Simulation summary

Calculations on TiCs2N2 (Ibam) with r2SCAN+rVV10 yield an ε_s of 17.8.

Calculations on FeTiS (F-43m) with r²SCAN yield an ε_s of 36.1.

With r2SCAN+rVV10, we obtain for Bi4Mg4CaBa (P2/m) an ε_s of 16.9.

With r²SCAN, we obtain for Ga2GeS (I-42d) an ε_s of 15.3.

With GGA-PBEsol, we obtain for NbK2SbO6 (Fm-3m) an ε_s of 23.9.

Calculations on dolomite-type BaTiB2O6 (R-3) with r²SCAN yield an ε_s of 16.7. In experiments on it, the static permittivity is 11.5 (ceramic, at microwave frequency).

Calculations on TiMgLa2O6 (P21/m) with r²SCAN yield an ε_s of 51.5. Measurements on La(Mg0.5Ti0.5)O3 (alloy, P21/c) find a static permittivity of 29 (ceramic, at microwave frequency).

Calculations on GaPO4 (C2221) with r2SCAN+rVV10 yield an ε_s of 4.9. In experiments on GaPO4 (low-temperature form, point group 32, P3121), the static permittivity is 6.1 (single crystal, along a, 298 K, unclamped, at 1 kHz).

Calculations on Ra2SrBr6 (Immm) with r2SCAN+rVV10 yield an ε_s of 7.2.

With r²SCAN, we obtain for PtGeS (Pmn21) an ε_s of 21.1.

Calculations on Na2RbB3O6 (C2/c) with r²SCAN yield an ε_s of 8.4.

Calculations on RaSbO3 (Fm-3m) with r2SCAN+rVV10 yield an ε_s of 50.1.

Calculations on TlAsTe2 (R-3m) with r2SCAN+rVV10 yield an ε_s of 438.0.

Calculations on LaNaO2 (R-3m) with r²SCAN yield an ε_s of 20.2.

With r2SCAN+rVV10, we obtain for Li2Si5O11 (C2) an ε_s of 4.1.

With r²SCAN, we obtain for Ba2ScO3F (I4mm) an ε_s of 17.9.

With r2SCAN+D4, we obtain for Cd2LiBrCl4 (P3m1) an ε_s of 7.1.

With r2SCAN+rVV10, we obtain for TiSe2O6 (P-3) an ε_s of 20.6.

Calculations on Li2GeO3 (Cmc21) with r²SCAN yield an ε_s of 6.5. When Li2GeO3 (Cmc21) is measured, the static permittivity is 6.36 (powder, Hakki-Coleman microwave resonator).

With r²SCAN, we obtain for GaAuZr (F-43m) an ε_s of 22.2.

Calculations on Al(N3)Cl2 (C2/m) with r2SCAN+rVV10 yield an ε_s of 4.8.

Calculations on AlVO4 (Cmcm) with r2SCAN+rVV10 yield an ε_s of 9.0.

With r²SCAN, we obtain for TaK3O4 (Pmn21) an ε_s of 4.9.

With r2SCAN+rVV10, we obtain for GaCuI4 (I-4) an ε_s of 6.2.

With r2SCAN+rVV10, we obtain for ZnTe an ε_s of 10.3. Measurements on it find a static permittivity of 10.4 (zincblende).

With r2SCAN+rVV10, we obtain for Na2Si2O5 (Ccc2) an ε_s of 4.6.

Calculations on PbTeO3 (P21/c) with r²SCAN yield an ε_s of 18.9.

Calculations on Cs3PO4 (Imm2) with r²SCAN yield an ε_s of 8.8.

With r²SCAN, we obtain for half-Heusler ScPtSb (F-43m) an ε_s of 18.7.

Calculations on NaHTeO3 (P-1) with HSE yield an ε_s of 5.5.

Calculations on BaSiB2O6 (R-3) with HSE yield an ε_s of 9.4.

With r²SCAN, we obtain for Sc2(CN2)3 (P6322) an ε_s of 11.3.